Simulation summary

- Cs2LiTlCl6 (Fm-3m), +1% biaxial strain in the (001) plane: HSE06 hybrid DFT computed direct band gap 2.826 eV
- InGaO3 (Cmc21), +0.75% uniaxial strain along [100]: r2SCAN+D3(BJ) computed direct band gap 2.282 eV [measured: unstrained InGaO3 (β-Ga2O3 type, C2/m): band gap 3.3 eV (approximate)]
- beryllium cadmium mercury sulfide BeCdHgS3 (P3m1, No. 156): r2SCAN meta-GGA computed direct band gap 1.232 eV
- zincblende MnN: HSE06 hybrid DFT computed direct band gap 0.448 eV
- Ga3Al2P2As3 (R3m): r2SCAN meta-GGA computed direct band gap 1.614 eV
- Fr5CuO2Te (P4/mmm), -2% biaxial strain in the (110) plane: HSE06 hybrid DFT computed direct band gap 1.530 eV
- GaAl3B2P6 (P3m1): HSE06 hybrid DFT computed direct band gap 1.649 eV
- BrO6PdRb (P312, No. 149): evGW0@PBEsol computed direct band gap 3.413 eV
- LiBaSb (P63/mmc): HSE06 hybrid DFT computed direct band gap 1.454 eV
- SSeW (R3m, No. 160): r2SCAN+D3(BJ) computed direct band gap 1.841 eV [measured: SSeW (alloy, P63/mmc): optical gap 1.77 eV (1 layer, micro-photoluminescence peak)]
- IIn2LaO4 (P4/mmm, No. 123): r2SCAN meta-GGA computed direct band gap 0.748 eV
- B4N3P (Cm), -1.5% biaxial strain in the (001) plane, other dimensions held: GLLB-SC computed direct band gap 1.346 eV
- magnesium lanthanum niobium oxide Mg2LaNbO6 (R3, No. 146): HISS computed direct band gap 6.236 eV
- Al4BP5 (R3m, No. 160): DD-RSH-CAM computed direct band gap 1.933 eV
- ordered GaP0.75Sb0.25 (P3m1, No. 156): PBE0-1/3 computed direct band gap 1.448 eV
- ordered Mg0.5Hg0.5SnP2 (I-4, No. 82), uniaxial [001] strain of +1.6%: LMBJ computed direct band gap 1.230 eV
- strontium titanium oxide SrTiO3 (R-3c, No. 167): TPSS computed direct band gap 1.995 eV [measured: SrTiO3 (cubic perovskite, Pm-3m): smallest direct gap 3.77 eV (single crystal, 300 K, spectroscopic ellipsometry)]
- Al3As2Sb (P3m1), +2% biaxial strain in the (0001) plane, other dimensions held: PBEsol+D3 computed direct band gap 0.618 eV
- Pb2S4Si (Ama2, No. 40): DD-RSH-CAM computed direct band gap 2.780 eV
- ordered In0.5Ga0.5S0.5Se0.5 (R3m, No. 160), ε_biax = -1% in the (0001) plane: HSEsol computed direct band gap 1.606 eV
- ordered Cd0.8Mg0.2Se (R-3m, No. 166), with the lattice vectors of Ca4MgSe5: mBEEF computed direct band gap 0.581 eV
- BiSbIn2O6 (Pmn21), -1% uniaxial strain along [001]: HSE06 hybrid DFT computed direct band gap 3.239 eV
- HfZrO4 (P21/m), on the lattice of HfTiO4: sX-LDA computed direct band gap 6.027 eV
- TlSbF4 (C2), -1% biaxial strain in the (001) plane: revTPSS computed direct band gap 4.410 eV